Computed values

Crystal & Space group & System & Theory & Volume per atom [Å3/atom] & measured \\
\hline
Pb$_4$TeSe$_3$ & Pm$\bar{3}$m & under uniaxial strain of -3.6% in the [111] direction & PBEsol & 29.3 & - \\
Fe$_2$Mn & C2/m & under uniaxial strain of +1.2% in the [001] direction & MEAM (force field) & 12.0 & - \\
4H-silicon carbide & P6$_3$mc & starting from P63mc structure 1 & Tersoff (force field) & 10.1 & SiC (R3m): volume 10.36 Å³/atom (diffraction) \\
ScInAg$_2$O$_4$ & P$\bar{3}$m1 & +2% (0001) biaxial strain & PET-MAD-S 1.6 (machine-learned potential) & 14.7 & - \\
AlTaO$_4$ (aluminium tantalate) & Cmmm & at 15 GPa & PET-OMat-S (machine-learned potential) & 10.0 & AlTaO4 (C2/m) at ambient pressure: volume 11.73 Å³/atom (diffraction) \\
SnSi$_2$CGe$_2$ & Cm & +2.4% (001) biaxial strain & PET-MAD-S 1.6 (machine-learned potential) & 19.3 & - \\
HfTiO$_4$ (hafnium titanate) & I$\bar{4}$m2 & - & rSCAN & 12.6 & - \\
LaSbTe & P4/nmm & -0.8% (110) biaxial strain & PET-OMat-S (machine-learned potential) & 31.0 & - \\
antifluorite diiridium phosphide & - & - & PBEsol & 14.2 & volume 14.19 Å³/atom (diffraction) \\
WC-type NbN & P-6m2 & +1% uniaxial strain along [0001] & PBE & 11.2 & unstrained NbN (P-6m2): volume 10.44 Å³/atom (diffraction) \\
MnCo$_2$Ti & Fm$\bar{3}$m & - & LDA & 11.4 & - \\
cubic LaAlO3 & Pm-3m & +3% biaxial strain in the (110) plane & PET-OMat-S (machine-learned potential) & 11.6 & unstrained LaAlO3 (Pm-3m): volume 11.08 Å³/atom (diffraction) \\
MoNaSO & R3m & - & PBEsol & 13.4 & - \\
Ga$_3$P$_2$Bi & I$\bar{4}$m2 & - & PET-OMAD-S (machine-learned potential) & 23.4 & - \\
SiSn & Pmma & -1.6% biaxial strain in the (001) plane & GFN1-xTB (tight binding) & 26.6 & - \\
Mg4SnGeSi2N8 & P1 & +2% uniaxial strain along [001] & PBEsol & 11.8 & - \\
Ni$_2$Hf$_3$Si$_3$ & Cmcm & +2% (001) biaxial strain & PBE & 15.8 & unstrained Ni2Hf3Si3 (Cmcm): volume 15.35 Å³/atom (diffraction) \\
HgCd$_2$SeTe$_2$ & P3m1 & +1.5% (0001) biaxial strain & PBEsol & 32.9 & - \\
CdMg$_2$Cu$_3$Sb$_4$ & P$\bar{4}$2m & - & PET-OMat-S (machine-learned potential) & 25.1 & - \\
Al$_4$As$_3$Sb & R3m & at 8 GPa & r2SCAN & 22.2 & - \\
NbRbF$_3$ & Pm$\bar{3}$m & at 12 GPa & PET-OMat-S (machine-learned potential) & 15.4 & - \\
AlFeLa$_2$O$_6$ & P4/mmm & - & PBEsol & 10.8 & - \\
HgCdTe$_2$ & P3m1 & at 4 GPa & PW91 & 33.6 & - \\
Al$_4$P$_3$As & R3m & under uniaxial strain of -3% in the [1$\bar{1}$00] direction & PBE & 21.2 & - \\
Hf3ZrS8 & P-42m & - & PBEsol & 19.7 & - \\
L12 CuAu$_3$ & - & - & PBEsol+D3(BJ) & 15.4 & volume 15.76 Å³/atom (diffraction) \\
B$_6$As$_5$N & P31m & - & GFN1-xTB (tight binding) & 11.7 & - \\
ZrNbN2 & P4/mmm & - & PBEsol & 11.1 & - \\
CsCl-type GaCo & - & - & MACE-MPA-0 (machine-learned potential) & 12.0 & volume 11.92 Å³/atom (diffraction) \\
ZnMg$_3$O$_4$ & R$\bar{3}$m & - & r2SCAN & 9.4 & - \\
Nb$_4$TaN$_5$ & R$\bar{3}$m & at 12 GPa & PBEsol & 10.2 & - \\
NiFe$_4$ & Fmmm & -2% (001) biaxial strain & MACE-MPA-0 (machine-learned potential) & 11.5 & - \\